MACE-MPA-0 (machine-learned potential) gives CaInAlO4 [R3m] an atomic volume of 13.0 Å3/atom.
WC gives Sc2InGaN4 [Fmmm] (remark: doubtful: it includes the strain energy of another functional's geometry) an energy difference ΔE with respect to the Pmm2 ordered configuration of 5.028 meV/atom.
GGA-PBE gives Pb2CuCdO4 [P4/mmm] (P = 6 GPa) a near-Fermi-level density of states (DOS, window half-width ≈ 0.2 eV) of 0.106 states/eV per atom.
GGA-PBEsol gives ordered CdSe0.5S0.5 [P-4m2] (-0.75% equibiaxial strain in (001)) an atomic volume of 26.4 Å3/atom.
revPBE predicts that Nb2TaRe [P2/m] has a near-Fermi-level density of states (DOS, window half-width ≈ 0.2 eV) of 0.683 states/eV per atom and a Fermi-surface average of vF of 5.718 10⁵ m/s.
HSE06@PBE gives ordered Hf0.5Zr0.5O2 [R-3m] a computed band-gap energy of 5.54 eV.
GGA-PBEsol gives RuSi2 [Fm-3m] a near-Fermi-level density of states (DOS, window half-width ≈ 0.2 eV) of 0.747 states/eV per atom and a Fermi-surface average of vF of 5.574 10⁵ m/s.
GGA-PBE gives Lu2CdS4 [Fd-3m] a computed Eg (direct) of 1.131 eV. Experiment gives it a band gap of 2.5 eV (powder, 300 K, optical).
PBE+D3(BJ) predicts that WSe3 [P4/mbm] (-0.75% equibiaxial strain in (001)) has a cell length a of 11.72 Å, a c of 3.863 Å, a volumetric mass density of 5.270 g/cm³, an average distance from each atom to its closest neighbor of 2.310 Å, a shortest Se–neighbor distance in the first coordination shell of 2.267 Å and a longest Se–neighbour distance in the first coordination sphere of 2.437 Å.
r²SCAN predicts that InGaSe3 [R32] (using the InGaS3 cell parameters) has a computed band-gap energy of 0.61 eV.
r²SCAN predicts that ordered Cd0.5Hg0.5S [P-4m2] has an incompressibility of 59 GPa.
PET-OMat-S (machine-learned potential) predicts that PtPd2NiSi4 [Pm] has an incompressibility of 153 GPa.